Computed values

Crystal; Symmetry; System; Functional; Remark; Result; expt.
BiFeO3 (BFO); R3c, rhombohedral; magnetic ordering: ferromagnetic; GGA-PBE; -; net moment 0.64 μB per atom; BiFeO3 (perovskite): saturation moment per atom = 0.01 μB (in a saturating field, 5 K, weak ferromagnetism of canted antiferromagnet, epitaxial film, SQUID magnetometry)
ScAl3O6; R3, rhombohedral; -; GGA-PBE; doubtful; hole mass (harmonic mean over directions) 1.039 m_e; -
CeMg; Pm-3m, cubic; uniaxial strain ε = +0.8% along [001]; PW91; without LO-TO splitting; top optical phonon 215 cm⁻¹; -
ordered Ga0.6Al0.4Sb; R3m, rhombohedral; +1.5% biaxial strain parallel to (0001); GGA-PBE; -; volume 30.8 Å³ per atom; -
CsRbZrF6; P-3m1, trigonal; P-3m1 atomic arrangement with 0% mixed pairs; AM05; -; calculated band gap 7.08 eV; -
AuBr; -; sheet, +3% uniaxial strain in its plane, at right angles to a shortest lattice vector; TPSS; -; ionization potential 5.43 eV; -
NbCrCN; P3m1, trigonal; +3% biaxial strain parallel to (11-20); WC; -; density of states within about 0.2 eV of the Fermi level 0.185 states/eV per atom; -
ordered In0.125Ga0.875Se; P3m1, trigonal; -; RPBE+D3; -; mean electron mass 0.13 electron masses; -
ordered Mg0.5Cd0.5SnO2; P4mm, tetragonal; -; DFT-LDA; -; calculated band gap 0.56 eV; -
wurtzite cuprous chloride; -; uniaxial strain ε = +1.6% along [1-100]; GFN1-xTB (tight binding); -; calculated band gap 1.78 eV; unstrained CuCl (F-43m): band gap = 3.31 eV
Li2AgAl; Fm-3m, cubic; -; GGA-PBE; -; lowest optical phonon at the zone centre (negative if imaginary) 127.4 cm⁻¹; -
ordered Ge0.25Si0.75; R3m, rhombohedral; -2% biaxial strain parallel to (0001); GFN1-xTB (tight binding); without LO-TO splitting; top optical phonon 471 cm⁻¹; Ge0.25Si0.75 (diamond-type random alloy, Fd-3m): highest zone-centre phonon = 502 cm⁻¹ (film, 300 K, Raman scattering)
Ga5AlP6; P3m1; -1% uniaxial strain along [1-100]; GGA-PBEsol; -; hole mass (harmonic mean over directions) 0.264 m_e; -
ZnSiN2; R3m; -0.75% uniaxial strain along [11-20]; GGA-PBE; -; calculated band gap 0.73 eV; -
La3ReO8; Cmcm, orthorhombic; -; HSE06@PBE; -; calculated smallest direct gap 3.445 eV; -
AlInPSb; Pmm2; -; MACE-MPA-0 (machine-learned potential); -; lowest optical phonon at the zone centre (negative if imaginary) 66.24 cm⁻¹; -
Sr2HgGa2O6; R-3m, rhombohedral; -; GGA-PBEsol; -; mean electron mass 0.21 electron masses; -
ordered MoGe0.5Si1.5; Amm2, orthorhombic; -; MACE-MPA-0 (machine-learned potential); -; energy of formation -0.40 eV per atom; -
MgGeFe4O8; F-43m; no spin; GGA-PBEsol; -; "lattice constant a 8.110 Å; density 5.583 g/cm³; mean distance to the nearest neighbour 1.909 Å"; -
ordered Sn0.5Ge0.5Sc2Te4; C222, orthorhombic; -; GGA-PBE; -; volume 30.2 Å³ per atom; -
Ca2SbNbTe6; P-3m1, trigonal; -; PET-OMat-S (machine-learned potential); without LO-TO splitting; top optical phonon 168 cm⁻¹; -
Cd3SeTe2; P6_3mc, hexagonal; -; GGA-PBE; -; lowest optical phonon at the zone centre (negative if imaginary) 13.55 cm⁻¹; -
SnO2 (stannic oxide); C222_1, orthorhombic; -; GGA-PBE; -; mean electron mass 0.51 electron masses; SnO2 (P42/mnm): electron mass = 0.3 m_e (density-of-states)
KNaMn2O3; P2_12_12_1, orthorhombic; -; PBE+U; -; volume 15.4 Å³ per atom; -
YLuSi2O7; C2, monoclinic; +0.8% biaxial strain parallel to (001); HSE06@PBE; -; calculated smallest direct gap 6.439 eV; -
ordered GaP0.5Sb0.5; P-4m2, tetragonal; at the lattice parameters of Ga2PAs; PBE+D3(BJ); -; calculated band gap 0.24 eV; -
LuGaO3; P6_3/mmc, hexagonal; shear strain of +1.5% between the [0001] and [11-20] directions; SevenNet-l3i5 (machine-learned potential); -; "energy relative to the unstrained cell 0.898 meV/atom; shear stress 1.582 GPa"; -
Ge2N2O; Cmc2_1, orthorhombic; -1.2% biaxial strain parallel to (100); GGA-PBE; -; "longest distance from O to its first shell of neighbours 1.793 Å; strain normal to the (100) plane 0.503 %"; -
KAgSeO6; P312, trigonal; under 12 GPa pressure; mBJ; doubtful; hole mass (harmonic mean over directions) 3.797 m_e; -
face-centered tetragonal indium metal; -; -; DFT-LDA; doubtful; mean Fermi velocity 14.62 10⁵ m/s; -
MnPSe3 (manganese selenophosphate); -; nanosheet; optB86b-vdW; not the ground state; "density of states within about 0.2 eV of the Fermi level 0.420 states/eV per atom; spin polarisation near the Fermi level 57.22 %; largest spin moment on one atom 3.984 μB"; -
Ge9SnSi2; Cm, monoclinic; uniaxial strain ε = +1.5% along [010]; GGA-PBEsol; -; volume 23.5 Å³ per atom; -